crystal, space group, case, theory, result, measured
PdPb2 intermetallic, "Fm-3m, cubic", -, r2SCAN, flat-surface solar absorptance 20 %; plasmonic figure of merit −ε′/ε″ at 633 nm 2.60; reflectivity R(λ = 633 nm) 86 %; luminous transmittance in daylight (10 nm film) 39 %; polarization contrast in reflectance at 633 nm 0 points; intermediate-to-maximum principal plasma frequency ratio 1, -
Sr2PbSi2, Cmmm, -, r2SCAN, flat-surface solar absorptance 51 %; plasmonic figure of merit −ε′/ε″ at 350 nm 0.00; reflectivity R(λ = 350 nm) 46 %; luminous transmittance in daylight (10 nm film) 38 %; polarization contrast in reflectance at 350 nm 24 points; intermediate-to-maximum principal plasma frequency ratio 0.77, -
barium cadmium bismuth hydride (BaCdBiH), "P3m1, trigonal", element: Ba, "a learned potential, harmonic, on a structure that the potential relaxed and DFT didn't", "lowest zone-center optical phonon frequency (MLIP, imaginary shown as negative) 81 cm⁻¹; highest zone-centre mode wavenumber from an ML force field neglecting LO/TO splitting 1101 cm⁻¹; lowest cell-doubling zone-boundary phonon frequency (MLIP, imaginary modes shown as negative) 34 cm⁻¹; most negative phonon frequency (MLIP, 0 if no imaginary modes) 0 cm⁻¹; upper limit of the phonon spectrum predicted by an ML potential 1183 cm⁻¹; mean phonon frequency ⟨ω⟩ (MLIP) 266 cm⁻¹", -
silver manganese chloride (Ag2MnCl4), "Cmmm, orthorhombic", -, HSE06+D3, formation energy -1.1 eV/atom, -
CsBaBi intermetallic, "P4/nmm, tetragonal", -, r2SCAN+rVV10, magnetic moment per atom 0.0 μ_B/atom, -
tetragonal palladium oxide, -, -, "PBEsol, Reuss's bound at 300 K", Reuss-averaged bulk modulus at 300 K (PBEsol) 167 GPa, -
tin selenide, "P2_13, cubic", -, r2SCAN, "conduction-band density of states effective mass 0.93 mₑ; smallest principal value of the conduction-band effective mass tensor 0.33 mₑ; maximum directional electron effective mass 0.33 mₑ; interband spacing to the next-higher band at the electron band edge 0.00 eV; m*_DOS,h 0.65 mₑ; effective hole mass mh* along the direction of smallest mass 0.24 mₑ", SnSe (Pnma): hole mass = 0.35 m_e (photoemission)
lithium lead oxide (Li2PbO2), "Fdd2, orthorhombic", -, r2SCAN, "conduction-band density of states effective mass 0.656 mₑ; smallest principal value of the conduction-band effective mass tensor 0.516 mₑ; maximum directional electron effective mass 1.085 mₑ; interband spacing to the next-higher band at the electron band edge 0.73 eV; m*_DOS,h 6.92 mₑ; effective hole mass mh* along the direction of smallest mass 1.114 mₑ", -
Li4SrBi2 intermetallic, "P6_3/mmc, hexagonal", "temperature: 600, bands: hse06, doping: 20", "Boltzmann transport with scattering in proportion to the density of states (r2SCAN's bands fitted to HSE06's, with spin-orbit coupling)", "S (n-type, 10²⁰ cm⁻³, 600 K, τ ∝ 1/DOS) -208 μV/K; p-type Seebeck coefficient S (10²⁰ cm⁻³, 600 K, DOS-proportional scattering) 35 μV/K", -
Mg3W2TeO12, "P2/c, monoclinic", -, r2SCAN, magnetic moment per atom 0.0 μ_B/atom, -
Ca3B2N4, Cmce, -, r2SCAN, calculated band-gap energy 3.0 eV, -
lithium cerium nitride (Li2CeN2), "P-3m1, trigonal", -, r2SCAN, calculated minimum vertical gap between the valence and conduction bands 1.68 eV, -